DFT results

Within PET-OMAD-S (machine-learned potential), TiMo3N4 (space group P-3m1) is found to have a polycrystalline shear modulus in the Voigt-Reuss-Hill approximation of 195.1 GPa, an isotropic Young's modulus in the Voigt–Reuss–Hill (VRH) scheme of 487.6 GPa, an elastic modulus C11 of 536.1 GPa, an elastic modulus C12 of 188.1 GPa, an elastic modulus C13 of 204.3 GPa and an elastic modulus C33 of 673.5 GPa.
Within SevenNet-l3i5 (machine-learned potential), VTaO₄ (space group Pmn2₁, orthorhombic) is found to have a polycrystalline shear modulus in the Voigt-Reuss-Hill approximation of 65.31 GPa, an isotropic Young's modulus in the Voigt–Reuss–Hill (VRH) scheme of 173.4 GPa and an ω_max(Γ) of the simulation cell of 817.2 1/cm.
Within MACE-MPA-0 (machine-learned potential), Zr₂Ti₂NbN₅ (space group C2/m, monoclinic) is found to have a polycrystalline shear modulus in the Voigt-Reuss-Hill approximation of 114.6 GPa, an isotropic Young's modulus in the Voigt–Reuss–Hill (VRH) scheme of 299.8 GPa, a polycrystalline Poisson's ratio ν (Hill average) of 0.308, a speed of sound (longitudinal, polycrystalline) of 7.860 km s⁻¹, a polycrystalline shear wave velocity of 4.143 km s⁻¹ and a Debye characteristic temperature from elastic data of 620.7 K.
Within MACE-MPA-0 (machine-learned potential), Ga₂Al₂SiO₈ (space group C2/m, monoclinic) is found to have a polycrystalline shear modulus in the Voigt-Reuss-Hill approximation of 97.37 GPa, an isotropic Young's modulus in the Voigt–Reuss–Hill (VRH) scheme of 245.9 GPa, a polycrystalline Poisson's ratio ν (Hill average) of 0.263, a speed of sound (longitudinal, polycrystalline) of 8.313 km s⁻¹, a polycrystalline shear wave velocity of 4.716 km s⁻¹ and a Debye characteristic temperature from elastic data of 719.9 K.
Within PET-OMat-S (machine-learned potential), TiIrSi₂ (space group P2₁/m, monoclinic) is found to have a polycrystalline shear modulus in the Voigt-Reuss-Hill approximation of 53.06 GPa, an isotropic Young's modulus in the Voigt–Reuss–Hill (VRH) scheme of 143.8 GPa, a polycrystalline Poisson's ratio ν (Hill average) of 0.355, a speed of sound (longitudinal, polycrystalline) of 5.256 km s⁻¹, a polycrystalline shear wave velocity of 2.493 km s⁻¹ and a Debye characteristic temperature from elastic data of 343.2 K.
Co₂PtPd (space group Pmmm, orthorhombic) was studied in SevenNet-0 (machine-learned potential), where its polycrystalline shear modulus in the Voigt-Reuss-Hill approximation equals 63.43 GPa, its isotropic Young's modulus in the Voigt–Reuss–Hill (VRH) scheme equals 171.2 GPa, its polycrystalline Poisson's ratio ν (Hill average) equals 0.350, its speed of sound (longitudinal, polycrystalline) equals 4.608 km s⁻¹, its polycrystalline shear wave velocity equals 2.216 km s⁻¹ and its Debye characteristic temperature from elastic data equals 311.7 K.
Na₂ZnSnO₄ (space group C2/m, monoclinic) was studied in SevenNet-0 (machine-learned potential), where its polycrystalline shear modulus in the Voigt-Reuss-Hill approximation equals 50.13 GPa, its isotropic Young's modulus in the Voigt–Reuss–Hill (VRH) scheme equals 129.4 GPa, its polycrystalline Poisson's ratio ν (Hill average) equals 0.290, its speed of sound (longitudinal, polycrystalline) equals 5.761 km s⁻¹, its polycrystalline shear wave velocity equals 3.131 km s⁻¹ and its Debye characteristic temperature from elastic data equals 455.1 K.
When BN (F-43m) is measured, the shear modulus is 405 GPa (cubic, polycrystal, 298 K, binderless sintered, grain size 2-12 um), the Young's modulus is 847 GPa (cubic), the C11 is 820 GPa (cubic (c-BN)), the C12 is 190 GPa (cubic, 298 K), the C44 is 480 GPa and the Poisson's ratio is 0.12 (single crystal, dense-aggregate value from single-crystal elastic constants). c-boron nitride was studied in PET-OMAD-S+D3(BJ) (machine-learned potential), where its polycrystalline shear modulus in the Voigt-Reuss-Hill approximation equals 342.3 GPa, its isotropic Young's modulus in the Voigt–Reuss–Hill (VRH) scheme equals 785.9 GPa, its elastic modulus C11 equals 717.8 GPa, its elastic modulus C12 equals 199.0 GPa, its elastic modulus C44 equals 412.1 GPa and its polycrystalline Poisson's ratio ν (Hill average) equals 0.148.